Simulation summary

| Crystal | Space group | Case | Functional | Remark | Mean atomic volume [A^3/atom] | lab value |
|---|---|---|---|---|---|---|
| MgGd₃O | Pm-3m | - | HSE06 hybrid DFT | not the ground state | 23.6 | - |
| TaP | I4₁md | - | TM | - | 15.5 | - |
| Ta₂Ti₅ | I4/mmm | - | HSE06 hybrid DFT | - | 17.5 | - |
| SnZnSe₂ | R3m | - | DFT-LDA | - | 25.6 | - |
| CsSnTe₃ | P-1 | - | r2SCAN meta-GGA | - | 44.5 | - |
| Li2MgCdAs2 | P-4m2 | - | DFT (PBEsol) | - | 19.7 | - |
| SC16 GaAs | - | - | Tersoff (force field) | - | 20.5 | GaAs (F-43m): volume = 22.59 Å³/atom (diffraction) |
| TaPd5 | Cmmm | +2.4% biaxial strain in the (010) plane | r2SCAN meta-GGA | - | 15.4 | - |
| Sr₂Ir | Fm-3m | - | r2SCAN meta-GGA | - | 31.3 | - |
| Sn₄TiS₄Se₆ | P3m1 | (0001) in-plane biaxial strain of +0.75% | SevenNet-l3i5+D3(BJ) (machine-learned potential) | - | 23.8 | - |
| stannite Cu₂ZnGeSe₄ | I-42m | - | HISS | - | 21.8 | volume = 21.73 Å³/atom (diffraction) |
| TiTaMnRu | Cmm2 | - | PET-OMat-S (machine-learned potential) | - | 14.6 | - |
| HfZr₂Rh | P4/mmm | - | HISS | - | 20.1 | - |
| GeS₂ | P6₃mc | - | r2SCAN+D3(BJ)-ATM | - | 20.0 | GeS2 (I-42d): volume = 22.88 Å³/atom (diffraction) |
| ScGaAl2N4 | R3m | +0.75% biaxial strain in the (0001) plane | DFT (PBEsol) | - | 11.7 | - |
| Ba4CuZn | P4/mmm | - | vdW-DF-cx | - | 38.6 | - |